Calculated properties

According to DFT (LDA), IrCuAs2I2 [P2_1/c, no. 14] (at 4 GPa) has a density of states within about 0.4 eV of the Fermi energy of 0.460 states/eV per atom. At the DFT-r2SCAN level, WTi2VS8 [Cmm2, no. 35] shows a density of states within about 0.4 eV of the Fermi energy of 0.603 states/eV per atom. At the DFT-PBEsol level, TaCoAl2 [Fmmm, no. 69] shows a density of states within about 0.4 eV of the Fermi energy of 0.928 states/eV per atom and a largest local magnetic moment (spin contribution) of 0.997 Bohr magnetons. According to MS2, WAsBr [P-6m2, no. 187] has a density of states within about 0.4 eV of the Fermi energy of 0.489 states/eV per atom. According to PBE+D3(BJ), NbWMo2Se8 [P3m1, no. 156] (-3% biaxial strain in the (0001) plane) has a density of states within about 0.4 eV of the Fermi energy of 0.254 states/eV per atom, a strain energy of 26.45 meV per atom and an average of the two in-plane principal stresses (tension taken as positive) of -7.168 GPa. At the DFT-PBEsol level, HfRu2NbO8 [P2/m, no. 10] shows a density of states within about 0.4 eV of the Fermi energy of 0.634 states/eV per atom. According to SCAN, TaWMo2Si8 [Pmmm, no. 47] has a density of states within about 0.4 eV of the Fermi energy of 0.202 states/eV per atom. According to DFT (LDA), TaMo3S5Te3 [Pm, no. 6] (+2.4% uniaxial strain along [100]) has a density of states within about 0.4 eV of the Fermi energy of 0.304 states/eV per atom. According to DFT-PBEsol, Ta3VW2N6 [Pmm2] (+3% biaxial strain in the (001) plane, other dimensions held) has a density of states within about 0.4 eV of the Fermi energy of 0.372 states/eV per atom, a strain energy of 49.08 meV per atom and an average of the two in-plane principal stresses (tension taken as positive) of 24.28 GPa. According to DFT-PBE, Sc5RuN6 [P-3m1] has a density of states within about 0.4 eV of the Fermi energy of 0.292 states/eV per atom. According to vdW-DF-C09, ordered PtNi3Ge0.5Si1.5 [Pm, no. 6] (remark: doubtful: the average over energy may be far from the value at the Fermi level itself, and can even change the other way) has a density of states within about 0.4 eV of the Fermi energy of 0.379 states/eV per atom. According to rev-vdW-DF2, lacunar spinel Mo4AlS8 [F-43m, no. 216] (remark: doubtful) has a density of states within about 0.4 eV of the Fermi energy of 0.366 states/eV per atom and a near-EF spin polarization of -17.92 %. In the lab, MgNd (Pm-3m) shows an ordered moment of 2.56 μB (for Nd, give or take 0.1, at 1.6 K, by neutron diffraction, on a powder). At the DFT-r2SCAN level, MgNd [P4/mmm, no. 123] shows a density of states within about 0.4 eV of the Fermi energy of 1.984 states/eV per atom and a largest local magnetic moment (spin contribution) of 3.080 Bohr magnetons. At the rev-vdW-DF2 level, Mo3ReS8 [Pmm2, no. 25] (-0.5% uniaxial strain along [001]) shows a density of states within about 0.4 eV of the Fermi energy of 0.239 states/eV per atom. According to PW91, ordered SnSe1.5Te0.5 [P3m1, no. 156] has a density of states within about 0.4 eV of the Fermi energy of 0.456 states/eV per atom. At the r2SCAN+D3(BJ) level, Mo4Se3Te5 [Pm] (at 8 GPa) (remark: doubtful: the average over energy may be far from the value at the Fermi level itself, and can even change the other way) shows a density of states within about 0.4 eV of the Fermi energy of 0.297 states/eV per atom. According to DFT-r2SCAN, NiNbO4 [P2/c] (on the lattice of FeNbO4) has a density of states within about 0.4 eV of the Fermi energy of 0.350 states/eV per atom, a near-EF spin polarization of 68.27 % and a largest local magnetic moment (spin contribution) of 1.030 Bohr magnetons. At the DFT-r2SCAN level, ordered Ta0.25Nb0.75P [Pmm2, no. 25] shows a density of states within about 0.4 eV of the Fermi energy of 0.510 states/eV per atom. At the DFT-r2SCAN level, ordered Ba2Hf0.5Zr0.5NbO6 [P4/mmm, no. 123] shows a density of states within about 0.4 eV of the Fermi energy of 0.214 states/eV per atom. According to DFT-PBEsol, Pd2Si [Pnnm, no. 58] has a density of states within about 0.4 eV of the Fermi energy of 0.431 states/eV per atom. According to optB86b-vdW, Ti2TaCo6Al3 [Pmm2, no. 25] (+1.5% biaxial strain in the (001) plane, other dimensions held) has a density of states within about 0.4 eV of the Fermi energy of 0.773 states/eV per atom, a near-EF spin polarization of -0.34 % and a largest local magnetic moment (spin contribution) of 0.332 Bohr magnetons. At the DFT-r2SCAN level, LaZn3Si2 [P6/mmm, no. 191] (started as P63/m) shows a density of states within about 0.4 eV of the Fermi energy of 0.435 states/eV per atom and a ΔE (vs. P6/mmm phase) of 4.93 meV per atom. At the DFT-PBEsol level, ZnTe5 [Pmna, no. 53] (on the lattice of CdTe5) (remark: doubtful) shows a density of states within about 0.4 eV of the Fermi energy of 0.547 states/eV per atom. According to DFT-PBEsol, Mg14SnSb [Amm2] has a density of states within about 0.4 eV of the Fermi energy of 0.418 states/eV per atom.